DFT results

Se5S [P1], +1% uniaxial deformation along [001] / HSE06@PBE / calculated Eg^dir 1.982 eV
HfSe2 [P-3m1], 2 GPa / HSEsol (remark: doubtful: the step to a band edge, which was taken from another method's bands, may not hold here) / calculated Eg^dir 1.895 eV; vs measured: HfSe2 (1T, P-3m1) at ambient pressure: smallest direct gap = 2.02 eV (reflectivity)
chalcopyrite AgAlSe2 [I-42d] / HSE06@PBE / calculated Eg^dir 2.108 eV; vs measured: band gap = 2.55 eV
Zn8S7Se [Pm] / GLLB-SC / calculated Eg^dir 3.099 eV
CaCdCl4, two-dimensional crystal, uniaxially strained in-plane by +3%, normal to a shortest lattice vector / DFT-PBEsol / calculated Eg^dir 3.960 eV
BaTiO2S [Pmm2], under biaxial strain of -1.6% in the (010) plane / DFT (LDA) / calculated Eg^dir 1.342 eV
ZnSn2GeO4 [Cm] / HSE06@PBE / calculated Eg^dir 2.640 eV
K2CuSbCl6 [Fm-3m] / DFT-r2SCAN / calculated Eg^dir 1.935 eV